Crystal & Symmetry & Case & Method & Remark & Result & measured \\
\hline
Hf2TiNbN4 & I-4m2 & - & SevenNet-l3i5 (machine-learned potential) & - & ΔH_f -1.58 eV/atom & - \\
fluorite-type lanthanum dihydride & - & - & SevenNet-0 (machine-learned potential) & - & volume per atom 15.0 Å³/atom & volume = 15.00 Å³/atom (diffraction) \\
zinc blende gallium(III) antimonide & - & +1.5% biaxial strain in the (110) plane & PBEsol & - & v_t (polycrystal) 2.369 km/s; Debye temperature from elastic wave velocities 254.1 K & unstrained GaSb (F-43m): transverse speed of sound = 2.52 km/s, Debye temperature = 265 K \\
AuGa2 & Fm-3m & -1.2% uniaxial strain along [001] & CHGNet 0.3.0 (machine-learned potential) & - & wavenumber of the lowest-lying optical phonon at the Brillouin zone centre (negative if imaginary) 49.37 cm-1 & - \\
Sc2BSi2 & I4/mmm & - & PBEsol & - & density of states N(E) averaged over approximately E_F ± 0.2 eV 0.589 states/eV per atom & - \\
Ti (titanium) & Fm-3m & - & MEAM (force field) & - & E − E_hcp 11.14 meV atom⁻¹ & - \\
bcc molybdenum & - & at 7.5 GPa & PBE & - & elastic stiffness constant C44 109.5 GPa; ν_H 0.310; speed of sound (longitudinal, polycrystalline) 6.676 km/s; v_t (polycrystal) 3.503 km/s; Debye temperature from elastic wave velocities 469.1 K & Mo (Im-3m) at ambient pressure: longitudinal speed of sound = 6.25 km/s (polycrystal, 295 K), transverse speed of sound = 3510 m/s; Mo (bcc, Im-3m) at ambient pressure: C44 = 110 GPa, Poisson's ratio = 0.293, Debye temperature = 380 K (mean value) \\
hexagonal close-packed metallic silver & - & +3% uniaxial strain along [1-100] & EAM (force field) & without LO-TO splitting & highest Γ-point phonon frequency 172 cm-1 & - \\